Within r²SCAN, CaNiGe (P2₁/c, no. 14) is found to have a volume of 19.2 A^3/atom.
Within HSE06, Na2LiNbO4 (P2/c) is found to have a theoretical E_g (direct) of 5.76 eV and a theoretical fundamental gap including spin–orbit effects of 5.67 eV.
Ba2Nb7O10 (I4/mmm) was studied in a learned potential, on slabs that it relaxed and DFT didn't, where its mean surface energy γ of the equilibrium morphology (slabs relaxed by ML force field, not by DFT) equals 1.20 J m-2, its surface area share of the dominant form in the equilibrium morphology (slabs relaxed by ML potential, not DFT) equals 52 %, its Wulff shape flatness (MLIP-relaxed slabs, no DFT relaxation) equals 2.04, its Wulff shape elongation (MLIP-relaxed slabs, no DFT relaxation) equals 1 and its ECS sphericity from MLFF-relaxed slabs without DFT relaxation equals 0.79.
Li5AlO4 (Pmmn) was studied in r²SCAN, where its volume equals 9.2 A^3/atom. In the lab, Li5AlO4 (Pmmn) shows a volume of 9.36 Å³/atom (diffraction).
Within BEEF-vdW, on RPBE's structures, an α-manganese arsenide(10-10) slab (slab: large) is found to have a ΔE_ads of O* (DFT, BEEF-vdW) of 0.07 eV.
BaHgSe₂ (Pca2₁, no. 29) was studied in DD-r2SCANH with spin-orbit coupling, where its lowest direct band-to-band transition energy minus band gap in DD-r2SCANH equals 0.00 eV.
purple gold (AuAl₂) was studied in GGA-PBEsol, where its G equals 39 GPa and its tensile modulus equals 105 GPa.
PtGe₃O₈ (P-42₁m, no. 113) was studied in r²SCAN, where its net spin moment equals 0.00 μ_B/atom.